Simulation summary

## Lu2TeH4 (space group R-3m)
mBEEF results
remark: doubtful: the cell isn't fully relaxed
cell volume per atom: 13 A^3/atom

## BrF3 (space group Cmc21, orthorhombic)
MACE-MPA-0+D3(BJ) (machine-learned potential) results
remark: doubtful: it relaxed to a cell whose proportions differ from the given one's by over 8%
cell volume per atom: 18 A^3/atom
lab value: volume = 16.07 Å³/atom (diffraction)

## rock-salt HfN, +2% biaxial strain in the (111) plane
HSE06 results
cell volume per atom: 12 A^3/atom
lab value: unstrained HfN (Fm-3m): volume = 11.53 Å³/atom (diffraction)

## Ni4NbWAl6 (space group C2/m, monoclinic)
PET-OMat-S (machine-learned potential) results
cell volume per atom: 14 A^3/atom

## V3Ru (space group Cmcm, orthorhombic)
HSE06 results
cell volume per atom: 13 A^3/atom

## MgCd3S2TeSe (space group Cm)
PBEsol results
cell volume per atom: 27 A^3/atom

## Al4P3As (space group R-3m, rhombohedral)
HSE06 results
cell volume per atom: 16 A^3/atom

## GaAl3As3Sb (space group Cm, monoclinic)
PBEsol results
cell volume per atom: 24 A^3/atom

## Fe2C (space group I4/mcm, tetragonal)
PBEsol results
cell volume per atom: 8 A^3/atom

## Au2CdSiS4 (space group I-42m)
r2SCAN+SOC results
cell volume per atom: 22 A^3/atom

## Na2ZrO3 (space group C2/c, monoclinic)
r2SCAN+D3(BJ) results
cell volume per atom: 15 A^3/atom

## Na2SrSnTe4 (space group I-42m)
PBEsol results
cell volume per atom: 31 A^3/atom

## BiTeF (space group P63mc, hexagonal), -2% biaxial strain in the (0001) plane
HSE06 results
cell volume per atom: 29 A^3/atom

## alpha-VIr (space group Cmmm, orthorhombic)
LDA results
cell volume per atom: 13 A^3/atom
lab value: volume = 13.67 Å³/atom (diffraction)

## Pb3SnS4 (space group C2/m)
SevenNet-l3i5 (machine-learned potential) results
cell volume per atom: 27 A^3/atom

## Cu2TeI5Br (space group P1, triclinic)
r2SCAN+D3(BJ) results
cell volume per atom: 34 A^3/atom

## SrAgCuSi2 (space group F222, orthorhombic)
r2SCAN results
cell volume per atom: 19 A^3/atom

## Pt7Cu (space group Fm-3m)
r2SCAN results
cell volume per atom: 15 A^3/atom
lab value: volume = 14.77 Å³/atom (diffraction)

## alpha-LiAlO2
r2SCAN+D4 results
cell volume per atom: 8 A^3/atom
lab value: LiAlO2 (P41212): volume = 10.43 Å³/atom (345 K, diffraction)

## Mg2CdZnO4 (space group P3m1, trigonal)
PBEsol+U results
cell volume per atom: 13 A^3/atom

## HfO2 (space group P42/nmc, tetragonal), -3% biaxial strain in the (110) plane
PET-OMAD-S (machine-learned potential) results
cell volume per atom: 10 A^3/atom
lab value: unstrained HfO2 (P21/c): volume = 11.53 Å³/atom (diffraction)

## MgAgNiAl (space group F-43m)
EAM (force field) results
cell volume per atom: 17 A^3/atom

## h-MgO, -0.75% biaxial strain in the (11-20) plane
rigid-ion Morse (force field) results
cell volume per atom: 11 A^3/atom
lab value: unstrained MgO (Fm-3m): volume = 9.34 Å³/atom (diffraction)

## TaW4Ru (space group P-3m1, trigonal)
MACE-MPA-0 (machine-learned potential) results
cell volume per atom: 16 A^3/atom